Calculated properties

At the r²SCAN level, CeO [Fm-3m] (-1.5% biaxial strain in the (111) plane) (remark: without LO-TO splitting) shows a highest-frequency Γ mode without LO–TO splitting of 372 1/cm. According to r²SCAN, BaSSb<sub>2</sub>Ti<sub>2</sub> [P4/mmm] has a near-Fermi-level density of states (DOS, window half-width ≈ 0.2 eV) of 0.549 states/eV per atom, a spin polarisation near the Fermi level of 46.11 % and a maximum local spin moment of 0.961 μB. At the r²SCAN level, the cadmium gallium sulfide CdGa<sub>2</sub>S<sub>4</sub> [Fd-3m] (uniaxial strain ε = +1.2% along [001]) (remark: doubtful) shows a hole eff. mass (directional harmonic avg.) of 0.700 m₀. Measurements on unstrained CdGa2S4 (I-4) find a hole mass of 0.59 m_e (single crystal, 10 K, analysis of measured exciton spectra). At the PBEsol level, CdO<sub>6</sub>Sr<sub>2</sub>Te [C2/m] shows an average electron effective mass of 0.38 m₀. According to PBE, HfTiRu2O8 [P2/m] (+2.4% uniaxial strain along [100]) has a volume per atom of 11.4 A^3/atom. According to PBEsol, ReO3-type AlF<sub>3</sub> ([001] axis strained by +3%, remaining dimensions unchanged) (remark: without LO-TO splitting) has a highest-frequency Γ mode without LO–TO splitting of 656 1/cm. According to PBEsol, a sheet of VSnS4 (+1.5% biaxial strain in its plane) has a WF of 6.01 eV. At the r²SCAN level, the indium thallium aluminum antimonide In<sub>3</sub>Tl<sub>2</sub>AlSb<sub>6</sub> [C222] shows a calculated band gap E<sub>g</sub> of 0.00 eV. According to PBEsol, B<sub>2</sub>NP [P3m1] (uniaxial strain ε = +0.5% along [1-100]) has a lattice parameter a of 2.886 Å, a lattice constant c of 4.851 Å, a calculated density of 3.170 g/cc, an average nearest-neighbor distance of 1.689 Å, a shortest center-to-vertex distance in the P coordination polyhedron of 1.846 Å and a maximum distance from P to its first-shell neighbors of 1.973 Å. At the GFN1-xTB (tight binding) level, 2H-WSe2 [P63/mmc] (+1.5% biaxial strain in the (0001) plane) shows a strain energy per atom of 5.233 meV atom⁻¹ and an average in-plane stress (σ<sub>xx</sub> + σ<sub>yy</sub>)/2 (tensile > 0) of 2.894 GPa. At the HSE06@PBE level, the gallium aluminum nitride Ga<sub>3</sub>AlN<sub>4</sub> [Pm] (biaxially strained by -3% in the (001) plane) shows a calculated band gap E<sub>g</sub> of 3.97 eV. When Al0.25Ga0.75N (alloy) is measured, the optical gap is 4.2 eV (film, nanostructure, 10 K, approximate absorption edge, waveguide layer in GaN quantum dot heterostructure, photoluminescence excitation). According to PBE+U, AgCrO<sub>4</sub>Si [Pnma] has a maximum local spin moment of 2.950 μB.